Simulation summary

We ran r2SCAN meta-GGA on monoclinic PtCrTe4 (P2/m) and found that its magnetic moment is 0.46 μB/atom.
When hexagonal MoWS4 (P-6m2) (applied [1-100]–[0001] shear of +3.6%) is calculated with PBE+D3(BJ), the calculated Eg (direct) is 1.530 eV. When unstrained MoWS4 (alloy, P63/mmc) is measured, the smallest direct gap is 1.85 eV (photoluminescence).
When hexagonal VTaN2 (P-6m2) is calculated with SCAN, the volume per atom is 9.7 Å³ per atom.
We ran DFT-LDA on hcp Zn (P63/mmc) and found that its density of electronic states g(E) within roughly 0.2 eV on either side of the Fermi level is 0.190 states/eV per atom and its Fermi-surface average of vF is 13.78 10⁵ m/s.
We ran DFT (PBE) on orthorhombic VWB2 (Pmm2) and found that its volume per atom is 10.8 Å³ per atom.
When trigonal Al2Ga3ScN6 (P3m1) is calculated with PET-MAD-S 1.6 (machine-learned potential), the volume per atom is 11.5 Å³ per atom.
When monoclinic SnGeSi4O12 (C2) (under biaxial strain of -0.8% in the (001) plane) is calculated with RPBE (remark: doubtful: it includes the strain energy of another functional's geometry), the strain energy per atom is 1.454 meV/atom.
When rhombohedral Al3LuO6 (R3) is calculated with DFT (PBE), the ΔHf is -3.01 eV atom⁻¹.
When trigonal HfSiCSn (P3m1) is calculated with rVV10, the ΔHf is 0.39 eV atom⁻¹.
We ran GW (G0W0@PBEsol) on trigonal GaAlN2 (P3m1) and found that its calculated Eg (direct) is 4.051 eV.
We ran SevenNet-0 (machine-learned potential) on cubic SnAgAu2 (Fm-3m) and found that its frequency of the lowest Γ-point optical mode (negative values denote imaginary frequencies) is 53.97 cm-1.
We ran HSE06@PBE on trigonal AlGa4In3Se8 (P3m1) (+1% uniaxial strain parallel to [1-100]) and found that its calculated Eg (direct) is 1.206 eV.
When rhombohedral AlGaP2 (R3m) is calculated with DFT-LDA, the volume per atom is 20.3 Å³ per atom.
We ran PET-MAD-S 1.6 (machine-learned potential) on rhombohedral YAgS2 (R-3m) and found that its GH is 19.99 GPa, its isotropic Young's modulus in the Voigt–Reuss–Hill (VRH) scheme is 55.51 GPa, its single-crystal elastic constant C11 is 146.8 GPa, its single-crystal elastic constant C12 is 67.95 GPa, its single-crystal elastic constant C13 is 58.98 GPa and its single-crystal elastic constant C33 is 97.81 GPa.
We ran DFT (PBE) on orthorhombic NbScP2 (Pmc2_1) and found that its calculated bandgap energy is 0.00 eV.
When a 2D sheet of molybdenum ditelluride (MoTe2) (+2% in-plane biaxial strain) is calculated with PET-OMat-S (machine-learned potential), the strain energy per atom is 9.216 meV/atom and the mean normal membrane stress (tension positive) is 1.931 N/m.